Simulation summary

compound  space group  case  theory  result  experimental value
GaAlO3  R3c  -3% biaxial strain in the (0001) plane  PBE+D3  conduction-band effective mass 0.35 m_e  -
orthorhombic TiSi  Cmmm  -  PET-MAD-S 1.6 (machine-learned potential)  volume per atom 15 Å³ per atom  -
monoclinic PdCu4Al4Sn  Cm  under biaxial strain of +1.5% in the (001) plane  PBEsol  unit cell dimension a 12.51 Å; length of lattice vector b 4.220 Å; c-axis lattice parameter 6.981 Å; ρ 6.482 g/cm^3; average distance from each atom to its closest neighbor 2.499 Å; shortest Al nearest-neighbour distance 2.409 Å  -
Zr2SSe2Te  -  sheet, -1% biaxial strain in its plane  WC  E_strained − E_unstrained 2.272 meV per atom; average in-plane stress σ_2D (+ tensile, − compressive) -0.762 N/m  -
wurtzite BN  -  uniaxially strained by +1.2% along [1-100]  HSE06@PBE  calculated VBM–CBM gap 6.6 eV  unstrained BN (phase not stated): band gap = 6.4 eV (300 K, indirect)
hexagonal LaC6  P6_3/mmc  -  MACE-MPA-0 (machine-learned potential)  shear modulus (VRH average) 72.51 GPa; Young's modulus (Voigt–Reuss–Hill average) 194.7 GPa; elastic stiffness c11 530.4 GPa; elastic stiffness c12 41.90 GPa; elastic stiffness c13 71.00 GPa; elastic stiffness c33 433.7 GPa  -
bcc Fe  Im-3m  -  r2SCAN  density of states within about 0.2 eV of the Fermi energy 0.667 states/eV per atom; Fermi-surface average of v_F 5.076 10⁵ m/s; spin polarization around the Fermi energy -65.95 %; maximum atom-resolved spin moment 2.885 Bohr magnetons  ordered moment = 2.2 μB (for Fe, polarized neutron diffraction)
ZnSiO3  Imm2  +1% biaxial strain in the (010) plane  rigid-ion Morse (force field)  volume per atom 9 Å³ per atom  unstrained ZnSiO3 (C2/c): volume = 11.05 Å³/atom (diffraction)